Computed values

- GaAl₂P₂Sb in I-4m2, No. 119: PBEsol compression modulus 72 GPa
- Ba3Pt2AuAs3 in R32: PET-MAD-S 1.6 (machine-learned potential) compression modulus 61 GPa
- Ti₃Mo₅ in Fmmm, No. 69: PBEsol compression modulus 212 GPa
- Mg4SeTe3 in Cmmm: PET-OMAD-S (machine-learned potential) compression modulus 52 GPa
- IrRhAl₄ in C2/m, No. 12: MACE-MPA-0 (machine-learned potential) compression modulus 175 GPa
- ReNb₂S₂Se₄ in P3m1, No. 156: rVV10 compression modulus 43 GPa
- SrNi₃ZnAl in P2/m, No. 10: MACE-MPA-0 (machine-learned potential) compression modulus 82 GPa
- RuAl₃ in Pm-3n, No. 223: r2SCAN compression modulus 158 GPa
- InAlSi₂ in P4/mmm, No. 123: PBEsol compression modulus 60 GPa
- KNa₂InCl₆ in R-3, No. 148: PBEsol compression modulus 20 GPa
- InBPSb in R3m, No. 160: MACE-MPA-0+D3(BJ) (machine-learned potential) compression modulus 74 GPa
- Ti₂NbGa in Fm-3m, No. 225: PET-OMat-S (machine-learned potential) compression modulus 127 GPa
- NbNi₂ in I4/mmm, No. 139: BLYP compression modulus 172 GPa
- scandium vanadate in Cmcm, No. 63: PET-OMAD-S (machine-learned potential) compression modulus 84 GPa [observed: ScVO4 (zircon, I41/amd): bulk modulus = 178 GPa (300 K, high-pressure powder XRD)]
- Al₇P₅As₂ in R3m, No. 160: PET-OMat-S (machine-learned potential) compression modulus 78 GPa
- VMnRu₂ in P4/mmm, No. 123: PBEsol compression modulus 258 GPa
- MgBe₂Zn₂Se₅ in R3m, No. 160: PBEsol compression modulus 65 GPa
- Ba3SrMg4 in Im-3m: PET-OMAD-S (machine-learned potential) compression modulus 17 GPa
- PbCaS₂ in R-3m, No. 166: PBEsol compression modulus 61 GPa
- MgBePb2As4 in I-4: PBEsol compression modulus 52 GPa
- BaC2 in C2/c: PBEsol compression modulus 44 GPa
- barium oxide in P6₃/mmc, No. 194: PET-OMAD-S (machine-learned potential) compression modulus 59 GPa [observed: BaO (Fm-3m): bulk modulus = 74.06 GPa (298 K, isothermal)]
- K₂CdSiSe₄ in I-42m, No. 121: BEEF-vdW compression modulus 21 GPa
- CaRuCuSi₂ in I-4m2, No. 119: MACE-MPA-0 (machine-learned potential) compression modulus 107 GPa